Simulation summary

According to r2SCAN meta-GGA, V2ZnSi3 (C2) has a magnetization M of 0.01 Bohr magnetons per atom.
According to r2SCAN meta-GGA, AlB2-type uranium diboride has a cell volume per atom of 11.1 Å3/atom. As measured, UB2 (P6/mmm) has a volume of 11.28 Å³/atom (diffraction).
At the r2SCAN meta-GGA level, tetragonal Fe4Co4PtGa (P4/mmm) shows a magnetization M of 0.00 Bohr magnetons per atom.
According to r2SCAN meta-GGA, rhombohedral CoPd3S (R-3c) has a cell volume per atom of 14.1 Å3/atom.
At the r2SCAN meta-GGA level, Mn7Cu2Ga3 (Immm) shows a magnetization M of 1.58 Bohr magnetons per atom.
According to r2SCAN meta-GGA, AlB2-type titanium diboride (P6/mmm) has an E_f of -1.11 eV atom⁻¹. In experiments on it, the formation enthalpy is -298.9 kJ/mol, or -1.033 eV/atom (SHS calorimetry).
According to r²SCAN+rVV10, Rb7Li5Cd3Mn2Fe2Se14 (C2) has a mass density of 4.38 g/cc and a decomposition energy (negative if stable) of 11 meV/atom.
At the r2SCAN meta-GGA level, orthorhombic MnCoB3 (Cmcm) shows a maximum local magnetic moment of 2.59 Bohr magnetons, a saturation magnetization of 0.00 T, an absolute DOS spin polarization at EF of 0.00 % and an E(lowest non-FM order) − E(FM) of -94 meV per magnetic atom.
According to HSE06 hybrid DFT, orthorhombic LuCuO3 (Pnma) has a magnetization M of 0.00 Bohr magnetons per atom.
According to r²SCAN+rVV10, triclinic RhSbO3(TeO3) (P1) has a magnetization M of 0.00 Bohr magnetons per atom.
At the r2SCAN meta-GGA level, orthorhombic TiSi2N4 (Pnma) shows a calculated electronic band gap of 2.09 eV.
At the r²SCAN+rVV10 level, triclinic LaBi2ScO6 (P-1) shows a magnetization M of 0.00 Bohr magnetons per atom.
According to r2SCAN meta-GGA, orthorhombic Ca2CuCoN2 (Pmmm) has a mass density of 4.25 g/cc, a decomposition energy (negative if stable) of 6 meV/atom and a cohesive energy of the solid of 4.41 eV atom⁻¹.
According to r²SCAN+rVV10, orthorhombic Mg2HgCdTe4 (Pmn2_1) has a bulk elastic modulus of 40 GPa.
At the r²SCAN+rVV10 level, orthorhombic LaAl2PBr6 (Ccce) shows a calculated electronic band gap of 3.18 eV.
At the r2SCAN meta-GGA level, the (112) tetragonal LuCr2Zn4 surface (I4/mmm) shows a surface formation energy of 1.57 J m⁻².